Computed values

formula & symmetry & experiment & functional & remark & enthalpy of formation [eV/atom] \\
\hline
hexagonal TiZnO3 & - & formation enthalpy = -309.1 kcal/mol (298 K) & optB88-vdW & - & -2.77 \\
ZnSiN2 & #156 & - & GGA-PBEsol & - & -0.61 \\
Pt2Si & #139 & formation enthalpy = -213.4 kJ/mol & GGA-PBEsol & - & -0.75 \\
ZnHgS2 & #156 & - & GGA-PBEsol & - & -0.46 \\
MoTi2CN2 & #107 & - & PBE+rVV10L & doubtful: it includes the strain energy of another functional's geometry & -1.07 \\
Ga4PAsSb2 & #121 & - & GGA-PBEsol & - & -0.19 \\
Al4Sb3As & #215 & - & GGA-PBEsol & - & -0.17 \\
LiCo2Ge & Fm-3m & - & PET-OMat-S (machine-learned potential) & - & -0.22 \\
AuRbTe & #194 & - & GGA-PBEsol & - & -0.63 \\
Ir2AgNi & #123 & - & PET-OMat-S (machine-learned potential) & - & 0.41 \\
TlLiSe2 & #122 & - & GGA-PBEsol & - & -0.59 \\
BeCdSeTe & #156 & - & PET-OMAD-S (machine-learned potential) & - & -0.34 \\
V3MoAl2N2 & P3m1 & - & r²SCAN & - & -0.73 \\
CsHgBr3 & Pm-3m & - & PET-OMat-S (machine-learned potential) & - & -1.12 \\
IrCdSi3 & #107 & - & GGA-PBE & - & -0.15 \\
Al2W3Ta3 & #155 & - & GGA-PBEsol & - & -0.11 \\
MoNi & #221 & - & r²SCAN & - & 0.34 \\
wurtzite GaN & P63mc & formation enthalpy = -160 kJ/mol (298 K, thermochemical tables) & LDA & doubtful: it includes the strain energy of another functional's geometry & -0.81 \\
Al2LaGe2 & #164 & - & GGA-PBEsol & - & -0.50 \\
AlGa2P2As & #8 & - & PET-OMat-S+D3(BJ) (machine-learned potential) & - & -0.42 \\
Hg4Te3S & #215 & - & GGA-PBE & - & -0.18 \\
WVHfC2 & #160 & - & r²SCAN & - & -0.52 \\
Mo2CSi & P-6m2 & - & r²SCAN & - & -0.10 \\
Al2PN & R3m & - & PET-OMAD-S (machine-learned potential) & - & -0.70 \\